DFT results

formula & symmetry & system & method & remark & calculated minimum direct energy gap [eV] & experimental value \\
\hline
chalcopyrite silver aluminum disulfide & #122 & - & SCAN & - & 2.469 & band gap = 3.13 eV (chalcopyrite) \\
KMgBi & P4/nmm & - & r²SCAN0 & - & 1.871 & band gap = 0.02 eV (single crystal, 5.2 K, scanning tunnelling spectroscopy) \\
BaF4Sr & #31 & - & HSE06@PBE & - & 8.965 & - \\
HgS2Zn & #160 & +3% biaxial strain in the (0001) plane, other dimensions held & HSE06@PBE & - & 1.164 & - \\
Na3SbO4 (trisodium antimonate) & #218 & +1% biaxial strain in the (111) plane & HSE06@PBE & - & 4.077 & - \\
Bi2O2Te (bismuth oxytelluride) & #139 & - & r²SCAN & - & 1.508 & - \\
SeTe2Zn3 & #156 & - & B3PW91 & - & 1.666 & - \\
CdGa2O4 (cadmium gallium oxide) & #9 & - & DFT-LDA & - & 0.983 & CdGa2O4 (Fd-3m): band gap = 3.5 eV (powder, diffuse reflectance) \\
AlAsInP & #25 & -1.5% biaxial strain in the (001) plane & PW91 & - & 0.924 & - \\
MgCdSn2O6 & Pmn21 & - & DFT-LDA & - & 1.407 & - \\
tetragonal silicon(IV) sulfide & - & - & HSEsol & - & 4.010 & - \\
Al3InN4 & #215 & - & GW (G0W0@PBE) & - & 3.679 & - \\
WZ indium(III) phosphide & - & +1.2% uniaxial strain along [0001] & GLLB-SC & - & 1.425 & InP (P63mc): band gap = 1.42 eV (nanostructure, 300 K, photoluminescence) \\
AgGaSeTe & #9 & - & PW91 & - & 0.275 & - \\
Cl6CsPtRb & #216 & at 1.5 GPa & revPBE & - & 1.832 & - \\
CdHgZn3Te5 & Cm & - & GLLB-SC & - & 1.209 & - \\
MgPb4S3Se2 & #8 & +4.5% shear strain between [001] and [010] & HSE06@PBE & - & 1.489 & - \\
HgI4Na2 & #82 & - & r²SCAN+D3(BJ) & - & 2.725 & - \\
Ge3N8Si3 & #6 & -3% biaxial strain in the (001) plane, other dimensions held & HSE06@PBE & - & 5.084 & - \\
GeSi3 & #42 & - & PBE0 & - & 1.608 & - \\
GeRu2Si & #4 & +1.5% biaxial strain in the (001) plane & HSE06@PBE & doubtful: the step to a band edge, which was taken from another method's bands, may not hold here & 0.249 & unstrained RuSi0.5Ge0.5 (alloy, P213): band gap = 0.2 eV (electrical transport) \\
GeSi2Sn & #115 & -1% biaxial strain in the (001) plane & MS2 & - & 0.743 & - \\
FeH6MgPb & #216 & at 16 GPa & HSEsol & - & 1.926 & - \\
Al3As2Sb & #119 & - & GW (G0W0@PBE) & - & 1.958 & - \\